r²SCAN run on hexagonal BCo₃FeY [No. 191] finished: magnetization = 0.00 T, absolute spin polarisation at the Fermi level = 0.0 %; vs observed: saturation moment per atom = 0.717 μB
r2SCAN+rVV10 run on Sm3TiBi5 [P63/mcm] finished: E_form = -0.83 eV atom⁻¹
GGA-PBE run on Y2Hf4O11 [Cm] finished: density = 8.21 g cm⁻³, E_coh per atom = 7.47 eV atom⁻¹
HSE run on TaSBr [R3m] finished: calculated E_gap = 1.20 eV
HSE run on Ru2P2O7 [P-31m] finished: calculated E_gap = 2.01 eV
GGA-PBE run on tetragonal LaRh₂Zn₂ [No. 139] finished: magnetization M = 0.00 Bohr magnetons per atom
HSE run on orthorhombic Li₂O₃Si [No. 36] finished: atomic volume = 9.8 Å³/atom; vs observed: volume = 9.83 Å³/atom (298 K, diffraction)
HSE run on Tl2SrSnTe4 [I-42m] finished: atomic volume = 35.5 Å³/atom
GGA-PBE run on tetragonal HfLa₂N₂S₂ [No. 139] finished: calculated minimum direct band gap = 0.85 eV
PBE with spin-orbit coupling, by independent particles and with the shift to G0W0's gap run on cubic Cs₂F₆IrNa [No. 225], gap: G0W0, wavelength: 589, thickness: 500 finished: ε∞ (IPA+SOC) = 2.45
r2SCAN+rVV10 run on SbN [Pmn21] finished: magnetization M = 0.00 Bohr magnetons per atom
r²SCAN run on monoclinic CoFeNaO₃ [No. 9] finished: magnetization M = 0.00 Bohr magnetons per atom